DFT results

Compound, Symmetry, measured, Functional, Remark, Result
aluminum antimonate, I-4, -, DFT-PBEsol, -, "elastic stiffness c33 31.93 GPa; elastic stiffness c44 10.33 GPa; speed of sound (longitudinal, polycrystalline) 3.290 km s⁻¹; polycrystalline transverse sound velocity 1.973 km s⁻¹; θD^el 243.0 K"
Ga4InAl2N7, R3m, -, DFT-PBEsol, -, "elastic stiffness c33 524.2 GPa; elastic stiffness c44 130.1 GPa; Voigt-Reuss-Hill Poisson ratio ν_VRH 0.234; speed of sound (longitudinal, polycrystalline) 7.948 km s⁻¹; polycrystalline transverse sound velocity 4.683 km s⁻¹; θD^el 728.9 K"
Sc3In2GaN6, P-3m1, -, DFT-PBEsol, -, "elastic stiffness c33 377.9 GPa; elastic stiffness c44 83.51 GPa; Voigt-Reuss-Hill Poisson ratio ν_VRH 0.283; speed of sound (longitudinal, polycrystalline) 7.318 km s⁻¹; polycrystalline transverse sound velocity 4.023 km s⁻¹; θD^el 594.6 K"
Zn4SeTe3, P4/mmm, -, DFT (LDA), -, "elastic stiffness c33 111.6 GPa; elastic stiffness c44 27.09 GPa; Voigt-Reuss-Hill Poisson ratio ν_VRH 0.296; speed of sound (longitudinal, polycrystalline) 4.055 km s⁻¹; polycrystalline transverse sound velocity 2.182 km s⁻¹; θD^el 261.5 K"
Cd3HgZn3Te7, R3m, -, DFT-PBEsol, -, "elastic stiffness c33 79.72 GPa; elastic stiffness c44 14.94 GPa; Voigt-Reuss-Hill Poisson ratio ν_VRH 0.329; speed of sound (longitudinal, polycrystalline) 3.307 km s⁻¹; polycrystalline transverse sound velocity 1.669 km s⁻¹; θD^el 176.5 K"
n = 2 Ruddlesden–Popper Sr3Ti2O7, -, -, DFT-PBEsol, -, "elastic stiffness c33 272.0 GPa; elastic stiffness c44 79.40 GPa; Voigt-Reuss-Hill Poisson ratio ν_VRH 0.253; speed of sound (longitudinal, polycrystalline) 7.308 km s⁻¹; polycrystalline transverse sound velocity 4.201 km s⁻¹; θD^el 594.3 K"
Ba4SbSe2Br, I4/mmm, -, DFT-PBEsol, -, "elastic stiffness c33 73.97 GPa; elastic stiffness c44 11.92 GPa; Voigt-Reuss-Hill Poisson ratio ν_VRH 0.260; speed of sound (longitudinal, polycrystalline) 3.400 km s⁻¹; polycrystalline transverse sound velocity 1.937 km s⁻¹; θD^el 191.7 K"
TaSiP, P4/nmm, -, DFT-PBEsol, -, elastic stiffness c33 432.8 GPa; elastic stiffness c44 79.85 GPa; isotropically averaged Drude plasma energy 2.672 eV; basal-plane Drude plasma energy ħω_p 2.575 eV; ωp ∥ c 2.857 eV; direction-averaged ρλ 33.04 10⁻¹⁶ Ω m²
BaCo2SbAs, I4mm, -, DFT-PBEsol, -, "elastic stiffness c33 88.96 GPa; elastic stiffness c44 48.97 GPa; Voigt-Reuss-Hill Poisson ratio ν_VRH 0.284; speed of sound (longitudinal, polycrystalline) 4.105 km s⁻¹; polycrystalline transverse sound velocity 2.255 km s⁻¹; θD^el 273.8 K"
TaNi2Al3, P4/mmm, -, DFT-PBEsol, -, elastic stiffness c33 212.7 GPa; elastic stiffness c44 128.8 GPa; isotropically averaged Drude plasma energy 4.756 eV; basal-plane Drude plasma energy ħω_p 4.720 eV; ωp ∥ c 4.828 eV; direction-averaged ρλ 12.72 10⁻¹⁶ Ω m²
MgRh2NiC, P4/mmm, -, DFT-PBEsol, -, "elastic stiffness c33 350.9 GPa; elastic stiffness c44 76.88 GPa; Voigt-Reuss-Hill Poisson ratio ν_VRH 0.296; speed of sound (longitudinal, polycrystalline) 6.540 km s⁻¹; polycrystalline transverse sound velocity 3.523 km s⁻¹; θD^el 509.1 K"
NaLiZrF6, P312, -, DFT-PBEsol, -, "elastic stiffness c33 36.65 GPa; elastic stiffness c44 16.06 GPa; Voigt-Reuss-Hill Poisson ratio ν_VRH 0.276; speed of sound (longitudinal, polycrystalline) 4.037 km s⁻¹; polycrystalline transverse sound velocity 2.246 km s⁻¹; θD^el 312.5 K"
BiFeB2O6, R-3, -, HISS, not the ground state, "elastic stiffness c33 191.1 GPa; elastic stiffness c44 68.71 GPa; largest single-site spin moment (m_max) 4.294 μ_B; Voigt-Reuss-Hill Poisson ratio ν_VRH 0.314; speed of sound (longitudinal, polycrystalline) 6.742 km s⁻¹; polycrystalline transverse sound velocity 3.510 km s⁻¹"
Hf3TaP4, P3m1, -, DFT-PBEsol, -, "elastic stiffness c33 281.1 GPa; elastic stiffness c44 151.7 GPa; Voigt-Reuss-Hill Poisson ratio ν_VRH 0.255; speed of sound (longitudinal, polycrystalline) 5.364 km s⁻¹; polycrystalline transverse sound velocity 3.075 km s⁻¹; θD^el 395.1 K"
Zr2TiRh9, P-3m1, -, DFT-PBEsol, -, "elastic stiffness c33 469.3 GPa; elastic stiffness c44 114.2 GPa; Voigt-Reuss-Hill Poisson ratio ν_VRH 0.275; speed of sound (longitudinal, polycrystalline) 6.150 km s⁻¹; polycrystalline transverse sound velocity 3.428 km s⁻¹; θD^el 465.9 K"
ZrNiCuSi2, I-4m2, -, DFT (LDA), -, "elastic stiffness c33 302.8 GPa; elastic stiffness c44 110.1 GPa; Voigt-Reuss-Hill Poisson ratio ν_VRH 0.280; speed of sound (longitudinal, polycrystalline) 6.808 km s⁻¹; polycrystalline transverse sound velocity 3.763 km s⁻¹; θD^el 526.5 K"
Cu2CdTiS4, I-42m, -, AM05, -, "elastic stiffness c33 91.63 GPa; elastic stiffness c44 19.00 GPa; Voigt-Reuss-Hill Poisson ratio ν_VRH 0.395; speed of sound (longitudinal, polycrystalline) 4.825 km s⁻¹; polycrystalline transverse sound velocity 2.012 km s⁻¹; θD^el 250.2 K"
Ca2ScAg3, P4/mmm, -, DFT-PBEsol, -, elastic stiffness c33 78.90 GPa; elastic stiffness c44 25.56 GPa; isotropically averaged Drude plasma energy 4.849 eV; basal-plane Drude plasma energy ħω_p 5.188 eV; ωp ∥ c 4.085 eV; direction-averaged ρλ 11.45 10⁻¹⁶ Ω m²
Mg2RhAl3, R-3m, -, DFT-PBEsol, -, elastic stiffness c33 225.1 GPa; elastic stiffness c44 69.22 GPa; isotropically averaged Drude plasma energy 5.000 eV; basal-plane Drude plasma energy ħω_p 5.021 eV; ωp ∥ c 4.958 eV; direction-averaged ρλ 14.57 10⁻¹⁶ Ω m²
Ca3Ag, P-6m2, -, DFT-PBEsol, -, elastic stiffness c33 48.06 GPa; elastic stiffness c44 12.42 GPa; isotropically averaged Drude plasma energy 3.741 eV; basal-plane Drude plasma energy ħω_p 3.379 eV; ωp ∥ c 4.377 eV; direction-averaged ρλ 18.94 10⁻¹⁶ Ω m²
Y3Ni2Cu, P4/mmm, -, DFT-PBEsol, -, "elastic stiffness c33 147.0 GPa; elastic stiffness c44 35.04 GPa; Voigt-Reuss-Hill Poisson ratio ν_VRH 0.313; speed of sound (longitudinal, polycrystalline) 4.609 km s⁻¹; polycrystalline transverse sound velocity 2.405 km s⁻¹; θD^el 300.0 K"
In2Ga2S3Te, P3m1, -, rVV10, -, elastic stiffness c33 40.54 GPa; elastic stiffness c44 8.55 GPa; Voigt-Reuss-Hill Poisson ratio ν_VRH 0.285
Pb6SnTe7, R-3m, -, DFT-PBEsol, -, "elastic stiffness c33 65.60 GPa; elastic stiffness c44 46.21 GPa; Voigt-Reuss-Hill Poisson ratio ν_VRH 0.244; speed of sound (longitudinal, polycrystalline) 3.190 km s⁻¹; polycrystalline transverse sound velocity 1.856 km s⁻¹; θD^el 190.9 K"
Cs2AlH5, P4/mmm, -, DFT-PBEsol, -, "elastic stiffness c33 53.57 GPa; elastic stiffness c44 21.01 GPa; Voigt-Reuss-Hill Poisson ratio ν_VRH 0.187; speed of sound (longitudinal, polycrystalline) 3.528 km s⁻¹; polycrystalline transverse sound velocity 2.190 km s⁻¹; θD^el 270.1 K"
TaTiRu4Rh2, P4/mmm, -, DFT-PBEsol, -, "elastic stiffness c33 387.3 GPa; elastic stiffness c44 194.8 GPa; Voigt-Reuss-Hill Poisson ratio ν_VRH 0.294; speed of sound (longitudinal, polycrystalline) 6.149 km s⁻¹; polycrystalline transverse sound velocity 3.324 km s⁻¹; θD^el 458.0 K"
LaMo2Si2C, P4/mmm, -, hybrid DFT (HSE06), -, "elastic stiffness c33 313.7 GPa; elastic stiffness c44 103.7 GPa; Voigt-Reuss-Hill Poisson ratio ν_VRH 0.238; speed of sound (longitudinal, polycrystalline) 7.041 km s⁻¹; polycrystalline transverse sound velocity 4.130 km s⁻¹; θD^el 539.5 K"
MgLa3Y2, P4/mmm, -, DFT (r2SCAN), doubtful: it relaxed to a cell whose proportions differ from the given one's by over 8%, "elastic stiffness c33 36.94 GPa; elastic stiffness c44 27.66 GPa; Voigt-Reuss-Hill Poisson ratio ν_VRH 0.304; speed of sound (longitudinal, polycrystalline) 3.204 km s⁻¹; polycrystalline transverse sound velocity 1.699 km s⁻¹; θD^el 173.9 K"
ZrReSeTe3, P3m1, -, rVV10, -, elastic stiffness c33 50.41 GPa; elastic stiffness c44 8.83 GPa; Voigt-Reuss-Hill Poisson ratio ν_VRH 0.341
Cd3Al2Se6, R3, -, DFT-PBEsol, -, "elastic stiffness c33 74.19 GPa; elastic stiffness c44 14.68 GPa; highest Γ-point phonon frequency of the simulation cell 350.7 cm^-1; Voigt-Reuss-Hill Poisson ratio ν_VRH 0.309; speed of sound (longitudinal, polycrystalline) 3.369 km s⁻¹; polycrystalline transverse sound velocity 1.772 km s⁻¹"
magnesium silver antimonide, P63mc, "MgAgSb (I-4c2): longitudinal speed of sound = 3.36 km/s, transverse speed of sound = 1.715 km/s", DFT-PBEsol, -, "elastic stiffness c33 102.8 GPa; elastic stiffness c44 17.56 GPa; Voigt-Reuss-Hill Poisson ratio ν_VRH 0.396; speed of sound (longitudinal, polycrystalline) 3.666 km s⁻¹; polycrystalline transverse sound velocity 1.519 km s⁻¹; θD^el 182.1 K"
LaZnAl3, I-4m2, -, DFT-PBEsol, -, elastic stiffness c33 132.3 GPa; elastic stiffness c44 30.56 GPa; isotropically averaged Drude plasma energy 3.358 eV; basal-plane Drude plasma energy ħω_p 3.448 eV; ωp ∥ c 3.171 eV; direction-averaged ρλ 26.28 10⁻¹⁶ Ω m²
ZrAuIn, P63mc, -, hybrid DFT (HSE06), -, "elastic stiffness c33 129.5 GPa; elastic stiffness c44 61.39 GPa; Voigt-Reuss-Hill Poisson ratio ν_VRH 0.278; speed of sound (longitudinal, polycrystalline) 4.154 km s⁻¹; polycrystalline transverse sound velocity 2.304 km s⁻¹; θD^el 277.2 K"